Computed values

CaYGe2 in Amm2, No. 38 | PET-OMAD-S (machine-learned potential) | bulk modulus 66 GPa
ZrRuSi in Pnma, No. 62 | PET-OMAD-S (machine-learned potential) | average volume per atom 15.8 Å3/atom; vs expt.: ZrRuSi (P-62m): volume = 15.78 Å³/atom (diffraction)
BeCdO2 in I-42d, No. 122, -2% uniaxial strain along [100] | DD-PBE0 | theoretical bandgap energy 3.20 eV
Mg3ZnSeTe3 in Cm, +1.5% biaxial strain in the (100) plane, other dimensions held | HSE06 hybrid DFT (remark: without LO-TO splitting) | top zone-centre optical mode 278 cm^-1
ZrCu4Sn in F-43m, No. 216 | HSE06 hybrid DFT | average volume per atom 15.1 Å3/atom
SmTlSe2 in R-3m, No. 166 | DFT (PBEsol) | density of states within about 0.2 eV of the Fermi energy 2.371 states/eV per atom | average band velocity magnitude at EF 0.659 10⁵ m/s | electron spin polarization in an energy window around EF 94.59 % | maximum site-projected spin moment 5.340 μB
Ca2Pt2Cd in Immm | DFT (PBEsol) (remark: without LO-TO splitting) | top zone-centre optical mode 220 cm^-1
Mg2Hg2Te3Se in Fmm2 | HSE06 hybrid DFT | theoretical bandgap energy 1.33 eV
RhAl7 in P4/mmm, No. 123 | PBEsol+DMFT | largest long-lived d-shell local moment in the paramagnetic state 0.035 μB | largest instantaneous d-electron local moment 1.123 μB | quasiparticle mass enhancement 1.014
Cd2Nb2S7 in C2/m, No. 12 | HSE06 hybrid DFT | ρ_calc 3.531 g/cc | ⟨dNN⟩ 2.371 angstrom | a-axis length 7.571 angstrom | unit-cell parameter b 12.16 angstrom | c lattice constant 6.488 angstrom | lattice parameter β (conventional cell) 90.85 degrees
chromium diboride in R-3m, No. 166 | vdW-DF-cx (remark: doubtful: it includes the strain energy of another functional's geometry) | formation energy -0.44 eV per atom; vs expt.: CrB2 (P6/mmm): formation enthalpy = -125.4 kJ/mol (298 K)
MgLaNS in P4/mmm, No. 123 | HSE06 hybrid DFT | theoretical bandgap energy 1.20 eV
Nb4RuMo3 in P4/mmm, No. 123 | PET-MAD-S 1.6 (machine-learned potential) | lowest zone-centre optic mode frequency (negative when imaginary) 60.04 cm^-1
BaZrF6 in Cmme, -1.5% biaxial strain in the (001) plane | r2SCAN meta-GGA (remark: without LO-TO splitting) | top zone-centre optical mode 561 cm^-1
TiTe2 in P63mc, +4.5% biaxial strain in the (0001) plane | HSE06+D3(BJ) | density of states within about 0.2 eV of the Fermi energy 0.337 states/eV per atom | ΔE vs. the undeformed cell 27.96 meV atom⁻¹ | average in-plane normal stress (+ tensile, − compressive) 4.045 GPa
BiInSe2 in R-3m, No. 166 | PET-OMAD-S (machine-learned potential) | bulk modulus 42 GPa
MoVTe4 in P-6m2, No. 187, -1.5% uniaxial strain along [1-100] | r²SCAN+rVV10 | magnetic moment 0.17 μB per atom
Ba2ZrFeO6 in Fm-3m, No. 225 | DFT (PBEsol) (remark: doubtful) | lowest zone-centre optic mode frequency (negative when imaginary) 128.8 cm^-1
rhodium aluminide in P2/m, No. 10 | r²SCAN+SOC | average volume per atom 13.8 Å3/atom
LiIr2 in Fd-3m, No. 227 | HSE06 hybrid DFT | density of states within about 0.2 eV of the Fermi energy 0.620 states/eV per atom | polycrystalline shear modulus in the Voigt-Reuss-Hill approximation 54.84 GPa | Young's modulus (Voigt–Reuss–Hill average) 149.9 GPa | C11 228.0 GPa | C12 167.5 GPa | C44 81.56 GPa
In8NP7 in P-4m2, No. 115 | DFT (PBEsol) | bulk modulus 71 GPa
Ge2SiN4 in Fd-3m, +2% biaxial strain in the (111) plane | DFT-LDA | theoretical bandgap energy 1.36 eV
ScTiRuFe in F-43m, on the lattice of ScZrRuFe | AM05 | density of states within about 0.2 eV of the Fermi energy 0.894 states/eV per atom | average band velocity magnitude at EF 3.420 10⁵ m/s | electron spin polarization in an energy window around EF -52.57 % | maximum site-projected spin moment 0.640 μB
NbWS3Se in P3m1 | HSE06+D3(BJ) (remark: without LO-TO splitting) | top zone-centre optical mode 445 cm^-1